Computed values

[rVV10] CrFe5Al2 (space group I4/mmm, tetragonal) (remark: doubtful: it includes the strain energy of another functional's geometry): formation energy = -0.15 eV/atom
[GLLB-SC] Cs3Rb2CuBiSb (space group R3m, rhombohedral), pressurized to 2 GPa: mean electron effective mass = 0.23 m_e
[TM] Zr2Cr2CN3 (space group Imm2), no spin: density of states within about 0.4 eV of the Fermi level = 0.558 states/eV per atom
[PBEsol+DMFT] VWIn (space group P3m1, trigonal): largest lasting moment of a d shell in the paramagnet = 0.063 μB, largest instantaneous moment of a d shell = 1.820 μB, mass enhancement of the quasiparticles = 1.190
[HSE06] YRu (space group Pm-3m, cubic): elastic constant C44 = 42.71 GPa, Poisson's ratio (Hill average) = 0.300, longitudinal speed of sound in a polycrystal = 4.892 km/s, transverse speed of sound in a polycrystal = 2.614 km/s, elastic Debye temperature = 323.7 K
[LDA] CrSi2 (space group Fddd), +1.12% shear strain between [010] and [100]: energy relative to the unstrained cell = 0.788 meV/atom, shear stress = 1.975 GPa
[r²SCAN+rVV10] BaGe4O9 (space group P321), -0.8% biaxial strain in the (11-20) plane: volume = 13.0 Å³/atom; vs lab value: unstrained BaGe4O9 (P3): volume = 13.17 Å³/atom (diffraction)
[r2SCAN] Sc4TiCd5 (space group P4/mmm, tetragonal): density of states within about 0.2 eV of the Fermi level = 0.779 states/eV per atom, spin polarisation near the Fermi level = 3.24 %, shear modulus (Hill average) = 36.10 GPa, Young's modulus (Hill average) = 93.55 GPa, elastic constant C11 = 93.31 GPa, elastic constant C12 = 70.45 GPa
[SevenNet-l3i5 (machine-learned potential)] NbRu3 (space group I4/mmm, tetragonal), -3.6% uniaxial deformation along [001]: energy relative to the unstrained cell = 3.151 meV/atom, uniaxial stress, positive in tension = -1.624 GPa
[PBEsol] Ca2ScRuO6 (space group C2/m, monoclinic) (remark: doubtful: differences from other cells or methods may come from unequal k-meshes, smearings or other settings): largest spin moment on one atom = 1.442 μB
[r2SCAN] BaMgSn2O6 (space group R3, rhombohedral) (remark: doubtful: two programs disagree under PBEsol): hole mass (harmonic mean over directions) = 2.751 m_e
[HSE06] Ni5Si (space group Pmmn, orthorhombic), moments aligned ferromagnetically: density of states within about 0.4 eV of the Fermi level = 0.278 states/eV per atom, spin polarisation near the Fermi level = -26.73 %, largest spin moment on one atom = 0.793 μB